| compound | symmetry | system | method | remark | result | experiment |
|---|---|---|---|---|---|---|
| HfTiAs | Cmm2 | superlattice, 2/2 stacking | PET-OMAD-S (machine-learned potential) | - | bulk modulus K 132 GPa | - |
| PrCuO3 | R-3c | - | SevenNet-l3i5 (machine-learned potential) | - | ΔH_f -1.94 eV per atom | - |
| Pd3CuAgSb | Pmma | superlattice, 2/2 stacking | mBEEF | - | density of states within about 0.4 eV of the Fermi energy 0.399 states/eV per atom | - |
| Sr2FeCuO4 | Amm2 | superlattice, 1/1 stacking | MACE-MPA-0 (machine-learned potential) | - | VRH shear modulus G 33.69 GPa; Hill-averaged Young's modulus 88.93 GPa; highest zone-center phonon frequency of the computed cell 506.4 1/cm; Poisson's ratio ν_H in the Hill approximation 0.320; longitudinal wave velocity of the polycrystalline aggregate 5.082 km s⁻¹; shear sound speed (polycrystalline) 2.616 km s⁻¹ | - |
| Nb2Mo2C3 | R3m | superlattice, 4/4 stacking | SOGGA | - | density of states within about 0.4 eV of the Fermi energy 0.417 states/eV per atom | - |
| Co4NiAg | Amm2 | - | r²SCAN | - | average volume per atom 11.9 Å3/atom | - |
| CuInTe2 | Pmn21 | - | GGA-PBEsol | - | ΔH_f -0.18 eV per atom | CuInTe2 (I-42d): formation enthalpy -107.1 kJ/mol |
| A15 Nb3Si | - | - | MACE-MPA-0 (machine-learned potential) | - | average volume per atom 16.8 Å3/atom | Nb3Si (Pm-3m): volume 18.79 Å³/atom (diffraction) |
| HfZrAl3 | C2 | 4 + 4 superlattice | AM05 | - | density of states within about 0.4 eV of the Fermi energy 0.547 states/eV per atom | - |
| Co4Ag2AlSn | P4/mmm | superlattice, 1/1 stacking | r²SCAN | doubtful: it relaxed to a cell whose proportions differ from the given one's by over 8% | average volume per atom 13.9 Å3/atom | - |
| CaMgSbI | - | sheet | r2SCAN+D3(BJ) | - | electron affinity 3.54 eV | - |
| CdSSe2 | C2/m | - | rVV10 | - | density of states within about 0.4 eV of the Fermi energy 0.132 states/eV per atom | - |